Simulation summary

A neutral iridium antisite on the platinum site in La₈RuIrPt₂ (No. 10) (24-atom simulation cell) was studied in GGA-PBEsol, where its near-Fermi-level density of states (DOS, window half-width ≈ 0.4 eV) equals 0.991 states/eV per atom.
Within HSE, the (100) surface of BaAl2Te4 (P4/nbm) (4.2 Å film) is found to have an E$_{surf}$ of 0.19 J m-2.
Within HSE, Li4SnSiS6 (P1) is found to have a volume of 20.8 Å^3/atom.
Sb$_{\mathrm{Te}}$ (site 1 of 2) in BaIn$_{2}$Te$_{4}$ (Cccm, no. 66) (site fraction 1/16) was studied in Hartree-Fock, where its net spin magnetisation per cell equals 1 μB and its largest atomic spin magnetic moment equals 0.476 μB.
The (100) surface of Zn2CdTe3 (Cmc21) (13.1 Å film) was studied in r2SCAN+rVV10, where its E$_{surf}$ equals 0.37 J m-2.
Within DFT-LDA, the (001) facet of rutile (TiO$_{2}$) (t$_{film}$ = 7.4 Å) is found to have an ionization potential of 5.70 eV. Experimentally, the (001) surface of TiO2 (P42/mnm) has an ionisation energy of 7.36 eV (single crystal, (001) face, photoelectron spectroscopy).
Within r²SCAN, Ti$_{2}$MoN$_{3}$ (P4/mmm, no. 123) is found to have a density of 5.578 g/cm^3, an average nearest-neighbor distance ⟨d$_{NN}$⟩ of 2.022 Å, an average distance from Mo to its 4 nearest neighbors of 2.022 Å and an average distance from Ti to its 4 nearest neighbors of 2.074 Å.
HfTi$_{2}$GeO$_{8}$ (001) (Immm, no. 71) (t$_{film}$ = 9.8 Å) was studied in HSE, where its E$_{surf}$ equals 0.80 J m-2.
Co$_{4}$PtNi (Pmm2, no. 25) was studied in MACE-MPA-0 (machine-learned potential), where its lowest optical phonon frequency at Γ (imaginary shown as negative) equals 82.39 cm^-1.
Neutral V$_{\mathrm{W}}$ (8-fold site) in W$_{2}$B$_{3}$ (Imm2, no. 44) (boron-rich, 25 atoms/cell) was studied in rev-vdW-DF2 (remark: doubtful: it includes the strain energy of another functional's geometry), where its defect formation enthalpy ΔH$_{f}$ equals 2.84 eV.
Within r2SCAN+rVV10, neutral V$_{\mathrm{I}}$ (site 2 of 2) in NbCl$_{2}$I$_{2}$ (Immm, no. 71) (40 atoms/cell) is found to have a net spin magnetisation per cell of 1 μB and a largest atomic spin magnetic moment of 0.158 μB.
Within SevenNet-0 (machine-learned potential), Hg$_{\mathrm{Au}}$ in Y$_{6}$AuAg$_{5}$ (P2/m, no. 10) (site fraction 1/4) is found to have a substitution energy E$_{sub}$ of 0.65 eV.